Within HSE06, neodymium cadmium telluride (Nd2CdTe4) (space group Fd-3m, No. 227) (remark: 4f levels left out) is found to have a calculated direct band gap of 0.49 eV.
Within strained cells' stresses (r²SCAN), Ga12P6Rb4Sb4Zn (space group I-43m, No. 217) (temperature: 600, bands: hse06, carriers: electrons, doping: 19) is found to have a P-wave modulus (AMSET input) of 109 GPa.
lithium yttrium magnesium phosphide (Li4YMgP3) (space group R3m, No. 160) was studied in r²SCAN+rVV10, where its shear modulus G equals 51 GPa and its elastic modulus equals 119 GPa.
scheelite hafnium germanate (temperature: 300) was studied in r2SCAN, where its lattice contribution to the c-axis thermal conductivity at 300 K from Boltzmann transport theory at the r2SCAN level equals 9.65 W/(m·K).
barium beryllium telluride (BaBeTe2) (space group C2/c, No. 15) was studied in r2SCAN, where its enthalpy of formation equals -1.17 eV atom⁻¹.
Within r2SCAN, Ti7N8 (space group Fm-3m) is found to have an enthalpy of formation of -1.83 eV atom⁻¹.
Within r²SCAN+U, nickel platinum oxide (NiPtO4) (space group I41md, No. 109) is found to have an enthalpy of formation of -0.74 eV atom⁻¹.
KBaBi (space group P63/mmc) was studied in r2SCAN, where its net magnetic moment μ equals 0.00 Bohr magnetons per atom.
Within HSE06, IInPbTe (space group R3m, No. 160) is found to have a calculated direct band gap of 0.80 eV and a bandgap calculated with spin–orbit coupling (SOC) of 0.26 eV.
Within an optimally tuned hybrid with spin-orbit coupling, barium tantalum vanadium oxide (BaTaVO6) (space group Pmc21, No. 26) is found to have a calculated VBM–CBM gap of 2.73 eV.
Within r²SCAN+U, copper palladium oxide (CuPdO2) (space group Pmmm, No. 47) is found to have a compression modulus of 172 GPa.
Within revTPSS, CsCl-type PtSc is found to have an enthalpy of formation of -1.16 eV atom⁻¹. When it is measured, the formation enthalpy is -209.6 kJ/mol.